Computed values

r2SCAN gives Sc6IrP2 in P-62m, No. 189 a Curie temp. of 266 K, a magnetic ordering temperature in the mean-field approximation of 423 K, a Curie–Weiss temperature of 406 K and a magnon bandwidth of 628 meV.
r2SCAN predicts that Ba2CaSbO6 in R-3, No. 148 has a Curie temp. of 116 K, a magnetic ordering temperature in the mean-field approximation of 162 K, a Curie–Weiss temperature of 162 K and a magnon bandwidth of 696 meV.
r2SCAN predicts that Rb3Ag2NiF9 in P-3m1, No. 164 has a Curie temp. of 383 K, a magnetic ordering temperature in the mean-field approximation of 609 K, a Curie–Weiss temperature of -338 K and a magnon bandwidth of 802 meV.
r²SCAN+U predicts that Sc3MoO7 in C2221, No. 20 has a Curie temp. of 7.2 K, a magnetic ordering temperature in the mean-field approximation of 21 K, a Curie–Weiss temperature of 21 K, a magnon bandwidth of 24 meV, a spin stiffness D of 15 meV Å² and an Aex of 0.05 pJ/m.
r2SCAN predicts that V4MoRu3 in Pmmm, No. 47 has a Curie temp. of 152 K, a magnetic ordering temperature in the mean-field approximation of 176 K, a Curie–Weiss temperature of 174 K and a magnon bandwidth of 376 meV.
r2SCAN predicts that LiMnBr4 in P2/m, No. 10 has a Curie temp. of 113 K, a magnetic ordering temperature in the mean-field approximation of 175 K, a Curie–Weiss temperature of 175 K and a magnon bandwidth of 42 meV.
r2SCAN predicts that V2SiTe4 in P21/c, No. 14 has a Curie temp. of 295 K, a magnetic ordering temperature in the mean-field approximation of 927 K, a Curie–Weiss temperature of -974 K and a magnon bandwidth of 373 meV.
r²SCAN+U predicts that CaV4O8 in C2/m, No. 12 has a Curie temp. of 43 K, a magnetic ordering temperature in the mean-field approximation of 134 K, a Curie–Weiss temperature of 99 K and a magnon bandwidth of 105 meV.
r2SCAN predicts that CaLa2Sc in P4/mmm has a Curie temp. of 65 K, a magnetic ordering temperature in the mean-field approximation of 99 K, a Curie–Weiss temperature of 85 K and a magnon bandwidth of 611 meV.
r²SCAN+U predicts that K2V3O8 in P4bm has a Curie temp. of 0.82 K, a magnetic ordering temperature in the mean-field approximation of 1.4 K, a Curie–Weiss temperature of 1.4 K, a magnon bandwidth of 1.5 meV, a spin stiffness D of 2.5 meV Å² and an Aex of 0.00 pJ/m. Experiment gives it a Curie-Weiss temperature of -17 K (along c, from the ⁵¹V NMR shift, on a single crystal).
r2SCAN predicts that ScTaSn in P4/nmm has a Curie temp. of 72 K, a magnetic ordering temperature in the mean-field approximation of 122 K, a Curie–Weiss temperature of 122 K and a magnon bandwidth of 229 meV.
r2SCAN predicts that LiPb2MnO6 in R3, No. 146 has a Curie temp. of 237 K, a magnetic ordering temperature in the mean-field approximation of 323 K, a Curie–Weiss temperature of 323 K and a magnon bandwidth of 109 meV.